First-principles data

| Formula | Symmetry | System | Functional | Remark | Theoretical band gap [eV] | experimental value |
|---|---|---|---|---|---|---|
| SbSe5 | P2/m | - | DFT-r2SCAN | - | 0.00 | - |
| HfTi2C | Cmmm | - | DFT-r2SCAN | - | 0.00 | - |
| ordered MgS$_{0.8}$Te$_{0.2}$ | R3m | - | DFT-PBEsol | - | 1.17 | - |
| AgAlS$_2$ (silver aluminum sulfide) | Pna2$_1$ | - | DD-RSH-CAM | - | 4.04 | AgAlS2 (I-42d): band gap = 3.19 eV (single crystal, 300 K, thermoreflectance) |
| BSe (boron monoselenide) | R$\bar{3}$m | -1% (0001) biaxial strain | Hartree-Fock | - | 9.15 | - |
| Na$_3$InI$_2$Cl$_4$ | P$\bar{1}$ | +1% (001) biaxial strain | GLLB-SC | - | 3.84 | - |
| AuCrO$_2$ | P6$_3$/mmc | - | HISS | not the ground state | 2.77 | - |
| GaAl2As3 | P3m1 | +1.6% biaxial strain in the (11-20) plane | GW (G₀W₀@PBEsol) | - | 1.61 | - |